First-principles data

Compound  Space group  Case  Functional  Remark  Result  measured
Co2ZrSi2  I4/mmm  +3% uniaxial strain along [001], other dimensions held  PET-OMAD-S (machine-learned potential)  -  energy difference ΔE with respect to the unstrained lattice 11.03 meV per atom; uniaxial stress (+ tensile, − compressive) 8.577 GPa  -
ordered Ga0.75Al0.25As  Pmm2, No. 25  uniaxial strain ε = +2% along [100]  GFN1-xTB (tight binding)  -  volume 23.6 Å3/atom  -
Ge3Si3N8  R3  -  MACE-MPA-0+D3(BJ) (machine-learned potential)  -  elastic modulus C44 105.0 GPa; Poisson's ratio (Hill) 0.275; calculated Vickers hardness (empirical relation) 17.96 GPa; longitudinal wave speed cL in a polycrystal 9.060 km s⁻¹; shear sound speed (polycrystalline) 5.050 km s⁻¹; θD^el 763.7 K  -
Sr2TiBiO6  P4/mmm, No. 123  -  SevenNet-0 (machine-learned potential)  -  GH 68.89 GPa; E_Hill 177.0 GPa; elastic modulus C11 226.0 GPa; elastic modulus C12 105.8 GPa; elastic modulus C13 76.04 GPa; elastic modulus C33 264.3 GPa  -
YNiCu  Imma  -  DFT (LDA)  doubtful: it includes the strain energy of another functional's geometry  formation energy per atom -0.26 eV per atom  -
Ti4InAlC2  P-6m2, No. 187  (0001) biaxial strain, ε = -3%  DFT-PBEsol  -  unit-cell edge length a 2.982 Å; lattice constant c 14.03 Å; mass per unit volume 5.490 g/cm³; average nearest-neighbour interatomic distance 2.280 Å; minimum first-shell distance around C 2.061 Å; longest C bond length in the first coordination shell 2.076 Å  -
ordered CdSe0.25Te0.75  P3m1, No. 156  -  HSEsol  -  calculated smallest valence-to-conduction band gap at the same k-point 0.998 eV  -
Fe5Co3  Cmmm  +1.5% biaxial strain in the (001) plane, other dimensions held  DFT-PBE  -  density of states within about 0.2 eV of the Fermi energy 0.708 states/eV per atom; degree of spin polarisation around EF -53.29 %; highest spin moment of any atom 2.660 μ_B; energy difference ΔE with respect to the unstrained lattice 6.182 meV per atom; average in-plane stress (σxx + σyy)/2 (tensile > 0) 5.911 GPa  -
InGaAlAs3  P3m1, No. 156  -  DFT-PBE  -  volume 25.6 Å3/atom  -
NiZn  P4/mmm  on the lattice of PdZn  PET-OMat-S (machine-learned potential)  -  elastic modulus C44 48.80 GPa; Poisson's ratio (Hill) 0.245; longitudinal wave speed cL in a polycrystal 3.429 km s⁻¹; shear sound speed (polycrystalline) 1.993 km s⁻¹; θD^el 270.3 K  -
YMoSe3  P3m1, No. 156  (0001) biaxial strain, ε = +2.4%  PBE+D3(BJ)  -  volume 26.3 Å3/atom  -
SnCSi6  P-42m, No. 111  -  SevenNet-l3i5 (machine-learned potential)  -  volume 19.0 Å3/atom  -
Al4P2AsSb  P-42m, No. 111  -  rSCAN  -  volume 23.1 Å3/atom  -
CoW  Pmma, No. 51  -  DFT-PBE  -  density of states within about 0.2 eV of the Fermi energy 0.843 states/eV per atom; mean Fermi speed 3.782 10⁵ m/s  -
RuOS  Pmn21  +0.8% biaxial strain in the (001) plane  HSE06@PBE  -  calculated smallest valence-to-conduction band gap at the same k-point 2.905 eV  -
cubic potassium tantalate  -  (001) biaxial strain, ε = -1.2%  DFT-PBEsol  -  lowest zone-center optical phonon frequency (negative if imaginary) -73.37 1/cm; relative permittivity εr (electronic contribution, averaged over directions) 5.491; static refractive index n(0) averaged over directions 2.343; optical birefringence (extraordinary minus ordinary) 0.010  unstrained KTaO3 (Pm-3m): electronic permittivity 4.592; unstrained KTaO3 (cubic perovskite, Pm-3m): refractive index 2.24 (at 633 nm, 298 K)
PTeAsSe2  -  sheet, +1.5% in-plane uniaxial strain perpendicular to the shortest lattice vector  DFT-PBE  doubtful  EA 4.63 eV  -
Tl2BiSbTe4  C2/m  +1.5% uniaxial strain along [100]  PET-OMat-S (machine-learned potential)  -  energy difference ΔE with respect to the unstrained lattice 0.525 meV per atom; uniaxial stress (+ tensile, − compressive) 0.327 GPa  -
SnAl2HfO6  P4/mmm, No. 123  -  MACE-MPA-0+D3(BJ) (machine-learned potential)  -  bulk modulus K 200 GPa  -
ordered Hf0.5Ti0.5O2  P21/c, No. 14  -  HSEsol  -  calculated bandgap 3.71 eV  Hf0.5Ti0.5O2 (orthorhombic, Pbcn): optical gap 3.42 eV (film, annealed, indirect allowed transition, XPS Hf:Ti 0.38:0.62, optical absorption)
ZrSiSe  P4/nmm  -  PET-MAD-S 1.6+D3(BJ) (machine-learned potential)  -  bulk modulus K 93 GPa  bulk modulus 80 GPa (tetragonal P4/nmm, 298 K, Birch-Murnaghan fit, B0' = 16, high-pressure synchrotron XRD)
NiPd  P-3m1, No. 164  -  DFT-PBE  -  volume 13.4 Å3/atom  -
beta-germanium telluride  -  -  PW91  -  volume 27.3 Å3/atom  volume 27.27 Å³/atom (diffraction)
Pd3Ir  Pm-3m, No. 221  -  DFT-r2SCAN  -  Poisson's ratio (Hill) 0.326; longitudinal wave speed cL in a polycrystal 4.952 km s⁻¹; shear sound speed (polycrystalline) 2.517 km s⁻¹; θD^el 342.8 K  -
Sn2HfTiO6  Amm2, No. 38  uniaxial strain ε = -2.4% along [001]  DFT-PBEsol  -  longest O bond length in the first coordination shell 2.190 Å; mean transverse normal strain 0.532 %  -
Tl3AsS3  R3m, No. 160  (11-20) biaxial strain, ε = -2%  DFT-PBEsol  -  directionally averaged hole effective mass (harmonic mean) 0.519 m₀; energy difference ΔE with respect to the unstrained lattice 2.092 meV per atom; average in-plane stress (σxx + σyy)/2 (tensile > 0) -0.512 GPa  -
tin carbide (SnC)  P63mc, No. 186  -2.4% strain along the [1-100] axis, no transverse cell relaxation  DFT-PBE  -  energy difference ΔE with respect to the unstrained lattice 7.718 meV per atom; uniaxial stress (+ tensile, − compressive) -6.239 GPa  -
TiIrO3  R3, No. 146  -  DFT-PBE  -  mass per unit volume 8.730 g/cm³; average nearest-neighbour interatomic distance 1.993 Å; unit-cell edge length a 4.990 Å; lattice constant c 15.25 Å; average Ir-site bond length (6 nearest neighbors) 2.116 Å  -
silver indium oxide (AgInO2)  P3m1, No. 156  under an applied pressure of 4 GPa  DFT-r2SCAN  -  density of states within about 0.2 eV of the Fermi energy 0.316 states/eV per atom; mean Fermi speed 1.280 10⁵ m/s  -
InGa2ScN4  P3m1, No. 156  uniaxial strain ε = +0.5% along [0001]  HSEsol  -  calculated bandgap 2.18 eV  -
Pb2SnTiO6  P4mm  -  SevenNet-0 (machine-learned potential)  -  lowest zone-center optical phonon frequency (negative if imaginary) 29.19 1/cm  -
Hf3Zr3O2  C2  -1% biaxial strain in the (001) plane  DFT-PBE  -  calculated bandgap 0.00 eV  -